DFT results

| Compound | Symmetry | Case | Method | Result | experiment |
|---|---|---|---|---|---|
| α-cristobalite silicon(IV) oxide | - | (001) facet, 8.8 Å thick | PBEsol | calculated bandgap energy 3.62 eV | bulk SiO2 (quartz, P3121): band gap = 9.0 eV (approximate) |
| Mg2Pr | I41/amd | - | PBE | N(E) within ~0.4 eV of E_F 2.306 states/eV per atom; spin polarization near the Fermi level 61.19 %; largest atomic spin magnetic moment 2.373 μB | Mg2Pr (Fd-3m): ordered moment = 2 μB (for Pr, neutron powder diffraction) |
| Sc2InAl3N6 | P31m | germanium substitutional on nitrogen (Ge_N) (next to 3 Al and 1 In), site fraction 1/18 | PBEsol | substitution energy E_sub 4.72 eV | - |
| ordered Hf0.5Zr0.5Cl4 | P2 | - | HSE06@PBE | calculated bandgap energy 5.23 eV | - |